1. La2Pt2Pb (P4/mbm): r²SCAN magnetic moment per atom 0.00 μ_B/atom
2. LiGaSi2N4 (I-4): r²SCAN average volume per atom 9.8 Å³/atom
3. Na2Co5I12 (P2/m): PET-OMat, harmonic (on a structure that the potential relaxed and DFT didn't) lowest Γ-point optical phonon frequency from a machine-learned potential (negative if imaginary) 10 cm⁻¹, highest zone-centre mode wavenumber from an ML force field neglecting LO/TO splitting 169 cm⁻¹, phonon ω_min over cell-doubling q (ML potential, < 0 if imaginary) 2 cm⁻¹, MLIP minimum phonon frequency ω_min (negative if imaginary, otherwise 0) 0 cm⁻¹, MLIP maximum phonon frequency 169 cm⁻¹, average phonon frequency from a machine-learning interatomic potential 84 cm⁻¹
4. ordered Hf0.5Ti0.5NCl (Pmm2): r2SCAN+rVV10 E_form -1.99 eV per atom
5. Rb2Li2GeO4 (P-1): r²SCAN E_form -1.99 eV per atom
6. Mg2NiO2(BO3) (Pbam), j: 0.45, double counting: following, kelvin: 600: PBEsol+DMFT at 600 K with J = 0.45 eV, paramagnetic Eg (DMFT, paramagnetic) 0.4 eV, largest long-time local moment (z component, paramagnetic DMFT) 0.9 μB, largest DMFT instantaneous on-site magnetic moment (z component) 1.25 μB
7. Ba2ZrP2Cl2 (R-3m), nonmagnetic calculation: GGA-PBE average volume per atom 31.1 Å³/atom
8. Sc6AlSnB2 (Fm-3m): GGA-PBE magnetic moment per atom 0.00 μ_B/atom
9. OH3Br (R3m): GGA-PBE magnetic moment per atom 0.00 μ_B/atom
10. LiZn2AlTe4 (I-42m): r2SCAN+rVV10 average volume per atom 28.7 Å³/atom
11. RbIr2Si2 (I4/mmm): r²SCAN density 8.02 g/cm^3, energy relative to competing phases 77 meV atom⁻¹, cohesive energy 5.37 eV per atom, total density of states (TDOS) at EF 0.36 per eV per atom
12. Rh7Sb8 (C2/m): GGA-PBE average volume per atom 20.2 Å³/atom
13. Ba2YBiO6 (R-3): r²SCAN calculated hydrostatic band-gap deformation potential (∂Eg/∂ ln V) -7.61 eV, dE_g/dP 59.9 meV per GPa, calculated volume deformation potential of the minimum direct band gap -7.61 eV
14. TaRhAs (Pnma): r²SCAN average volume per atom 15.3 Å³/atom
15. MoRhGeAs (P2_1/m): r²SCAN magnetic moment per atom 0.00 μ_B/atom
16. Tl2PbMgTe4 (I-42m): HSE calculated energy band gap 0.21 eV
17. Ag3F2 (C2/m): PBEsol, at 300 K with vibrations V(300 K) from PBEsol including phonons 15.93 Å³/atom
18. rhombohedral BTO: r2SCAN+U average volume per atom 13.0 Å³/atom [experimental value: volume = 12.84 Å³/atom (diffraction)]
19. CuFeOF3 (P2_1): r2SCAN+rVV10 calculated smallest direct gap 1.26 eV
20. Lu4Ag4O9 (Cm): r²SCAN calculated smallest direct gap 0.67 eV
21. YHfFe4 (F-43m): GGA-PBE magnetic moment per atom 1.06 μ_B/atom
22. ordered Sr0.5Ca0.5CO3 (R-3): HSE magnetic moment per atom 0.00 μ_B/atom
23. KBaLaI6 (P-31c): r²SCAN magnetic moment per atom 0.00 μ_B/atom
24. AlVO3 (C2/m): GGA-PBE largest local moment 1.49 μB, magnetisation μ0M 0.44 T, abs(P(EF)) 100 %, ferromagnetic stabilization energy relative to the lowest competing magnetic order 0.0 meV per magnetic atom